| formula | space group | case | theory | remark | result | expt. |
|---|---|---|---|---|---|---|
| LuRu2BP | Cmcm | - | r2SCAN meta-GGA | - | theoretical band gap 0.0 eV | - |
| VF3 | C2/m | - | HSE06+D3(BJ) | - | magnetization M 0.5 μB per atom | - |
| AlB2 | P6/mmm | - | MACE-MPA-0 (machine-learned potential) | - | lowest zone-center optical phonon frequency (negative if imaginary) 245.0 cm^-1 | - |
| Sc2VAsO8 | Amm2 | +0.75% biaxial strain parallel to (001) | G0W0+BSE | - | E_b (lowest direct exciton) 1.246 eV; lowest bright exciton energy 4.484 eV; R(589 nm) 11.08 %; index of refraction at 589 nm 1.998 | - |
| TaNbN2 | Pc | - | r2SCAN meta-GGA | doubtful | electron band mass 0.48 m_0 | - |
| SnH7N3O3 | P21/c | - | rVV10 | - | hole effective mass (harmonic mean over directions) 2.803 m_0; G_H 4.97 GPa; VRH-averaged elastic modulus E 13.35 GPa; Poisson's ratio (Voigt–Reuss–Hill average) 0.342 | - |
| In2AsP | Imma | - | HSE06 hybrid DFT | doubtful: it includes the strain energy of another functional's geometry | energy relative to the ordered P4/nmm structure 2.127 meV atom⁻¹ | - |
| W2VSnS8 | P3m1 | - | r2SCAN+rVV10 | - | atomic volume 19 A^3/atom | - |
| AuIn8 | I4/mmm | - | DFT (PBEsol) | - | heat of formation 0.0 eV per atom | - |
| CsRbPdSi2 | P3m1 | - | DFT (PBEsol) | - | ρ_calc 3.037 g/cm^3; average nearest-neighbor distance ⟨d_NN⟩ 2.721 angstrom; lattice constant a 6.001 angstrom; c-axis lattice parameter 6.680 angstrom; average Si-site bond length (first coordination sphere) 2.128 angstrom | - |
| AgCd2AlSe4 | Cm | uniaxial strain ∥ [100]: -3% | HSE06 hybrid DFT | - | atomic volume 27 A^3/atom | - |
| PdNb2Se6 | C2/m | - | SG4 | - | DOS within ~0.2 eV of E_F 0.223 states/eV per atom | - |
| MnPtCoAl | F-43m | - | RPA@PBEsol | doubtful: it includes the strain energy of another functional's geometry | heat of formation -0.6 eV per atom | - |
| MgHg2Se3 | P-3m1 | - | DFT (PBEsol) | - | atomic volume 22 A^3/atom | - |
| Fr2NaLiSe2 | P-4m2 | uniaxial strain ∥ [100]: -3% | HSE06 hybrid DFT | - | c-axis lattice parameter 8.357 angstrom; ρ_calc 5.383 g/cm^3; average nearest-neighbor distance ⟨d_NN⟩ 3.093 angstrom; shortest center-to-vertex distance in the Na coordination polyhedron 2.815 angstrom; maximum first-shell Na–neighbour separation r_max 2.864 angstrom; mean transverse normal strain 1.058 % | - |
| In2GaPAs2 | Pm | - | DFT (PBEsol) | - | theoretical band gap 0.0 eV | - |
| KZnCoH6 | P312 | - | SevenNet-0+D3(BJ) (machine-learned potential) | doubtful | lowest zone-center optical phonon frequency (negative if imaginary) 107.0 cm^-1 | - |
| Sb2O2Se | Immm | - | r2SCAN meta-GGA | - | heat of formation -0.7 eV per atom | - |
| Ba3IrO6 | C2/m | +1.2% biaxial strain parallel to (010) | HSE06 hybrid DFT | - | average in-plane stress (tensile positive) 1.685 GPa | - |
| InGa2 | I4/mmm | +3% biaxial strain parallel to (001) | PET-OMat-S (machine-learned potential) | - | strain energy 5.443 meV atom⁻¹; average in-plane stress (tensile positive) 1.299 GPa | - |
| Sc5RhPd4 | P4/mmm | +2% (100) biaxial strain, out-of-plane dimension fixed | r2SCAN-L | - | DOS within ~0.2 eV of E_F 0.650 states/eV per atom | - |
| NaSbTe2 | Amm2 | P1-type order, 50% pairs of dissimilar atoms | PET-OMat-S (machine-learned potential) | - | atomic volume 32 A^3/atom | - |
| FeRhO4 | I41md | - | DFT-LDA | doubtful: it includes the strain energy of another functional's geometry | heat of formation -1.5 eV per atom | - |
| MnSbS2Br | C2/m | -2% biaxial strain parallel to (001) | r2SCAN+rVV10 | - | magnetization M 1.0 μB per atom | - |
| C6H6N2O4S | Cc | pressurized to 3 GPa | r2SCAN+D3(BJ) | - | atomic volume 9 A^3/atom | C6H6N2O4S (Cc) at ambient pressure: volume 10.65 Å³/atom (291 K, diffraction) |
| Mg4La2PtLi | Amm2 | - | r2SCAN meta-GGA | - | heat of formation -0.4 eV per atom | - |
| Hf5Zr3Pt2Cu2 | Cm | at 3 GPa | r2SCAN meta-GGA | - | theoretical band gap 0.0 eV | - |
| As2Se3 | C2/m | pressurized to 3 GPa | B3LYP | - | theoretical band gap 1.3 eV | As2Se3 (phase not stated) at ambient pressure: optical gap 1.78 eV (single crystal, 298 K, photon energy where absorption coefficient is 100 cm-1) |
| Ca2Co3As4 | P4mm | - | LAK | - | DOS within ~0.2 eV of E_F 0.514 states/eV per atom; spin polarisation near the Fermi level -17.44 %; maximum site-projected spin moment 1.310 μB | - |
| Ta6Co5Cu | Immm | - | PBEsol+DMFT | - | theoretical band gap 0.0 eV | - |
| C13H10N4O5 | C2 | - | r2SCAN+D3(BJ)-ATM | doubtful | hole effective mass (harmonic mean over directions) 3.791 m_0 | - |
| α-TeO2 | P41212 | +3% (001) biaxial strain, out-of-plane dimension fixed | HSE06+BSE | - | E_b (lowest direct exciton) 0.506 eV; R(589 nm) 18.33 %; index of refraction at 589 nm 2.497 | unstrained TeO2 (P41212): refractive index 2.35 |